Simulation summary

When Sb (R-3m) is measured, the highest zone-centre phonon is 150 cm⁻¹ (at room temperature, by Raman spectroscopy, on crystalline antimony of 99.999% purity). PBE gives gray antimony (Sb) (-1% biaxial strain in the (0001) plane) (remark: without LO-TO splitting) a highest-frequency Γ mode without LO–TO splitting of 148 cm⁻¹.